DFT results

hybrid DFT (HSE06) predicts that MgCoPt2B in P4/mmm (remark: doubtful: the cell is unstable against strain in DFT) has a single-crystal elastic constant C11 of 393.8 GPa, a single-crystal elastic constant C12 of 111.5 GPa, a single-crystal elastic constant C13 of 103.0 GPa, a single-crystal elastic constant C33 of 323.9 GPa and a single-crystal elastic constant C44 of 74.38 GPa.

hybrid DFT (HSE06) predicts that Ge3Si3N8 in R3 (-0.75% (0001) biaxial strain) has a computed direct band gap of 4.885 eV.

evGW0@r2SCAN gives CaAl2S4 (calcium thioaluminate) in I422 a computed direct band gap of 5.927 eV. When CaAl2S4 (Fddd) is measured, the band gap is 4.63 eV (single crystal, 300 K, optical energy gap).

rVV10 predicts that C10H10Cl2CdN6O2 in P-1 (remark: without LO-TO splitting) has a highest Γ-point phonon frequency of 3432 cm-1.

SevenNet-l3i5 (machine-learned potential) predicts that intermetallic BaFe2Ga5 in Immm (remark: doubtful: it relaxed to a cell whose proportions differ from the given one's by over 8%) has a bulk modulus K of 42 GPa.

GW (G0W0@r2SCAN) gives C18H10S4 in P-1 (under 2 GPa) a computed direct band gap of 1.886 eV.

PET-OMat-S (machine-learned potential) predicts that intermetallic NbAu in P4/mmm (+2% (001) biaxial strain) has an energy relative to the unstrained structure of 10.66 meV/atom and a direction-averaged in-plane stress σip (positive for tension) of 5.024 GPa.

PET-MAD-S 1.6 (machine-learned potential) predicts that LiScTaCoCu2Al3 in Pm (-0.8% biaxial strain in the (001) plane) has a volume per atom of 14.9 Å³ per atom.

DFT (r2SCAN) gives Mg3ZnV2O8 in R-3m (+2.4% uniaxial strain along [0001], other dimensions held) a mean nearest-neighbor separation of 1.903 angstrom, a shortest Zn–neighbor distance in the first coordination shell of 2.112 angstrom and a maximum first-shell Zn–neighbour separation r_max of 2.112 angstrom.

EAM (force field) gives intermetallic MgTi3Co4 in R-3m a volume per atom of 14.9 Å³ per atom.

DFT (r2SCAN) predicts that LuVPO in Pmma (remark: doubtful) has a me* of 0.87 m0.

DFT (r2SCAN) gives intermetallic Zr2HfRh3 in Immm a crystal density of 10.38 g/cm3, a mean nearest-neighbor separation of 2.718 angstrom, a lattice constant a of 3.263 angstrom, a b lattice parameter of 4.363 angstrom, a c lattice constant of 15.05 angstrom and an average Hf-site bond length (8 nearest neighbors) of 2.712 angstrom.

PET-MAD-S 1.6 (machine-learned potential) gives CaLaAgSSe2 in Cmcm an E_f of -1.76 eV per atom.

DFT (PBEsol) predicts that intermetallic W2MoCo in R-3m has an E_f of 0.36 eV per atom.

DFT (PBEsol) predicts that beryllium tin lead phosphide (Be2SnPbP4) in I-4 has an E_f of -0.12 eV per atom.

DFT (r2SCAN) predicts that cadmium mercury zinc sulfide (CdHg2ZnS4) in Ama2 has a volume per atom of 24.2 Å³ per atom.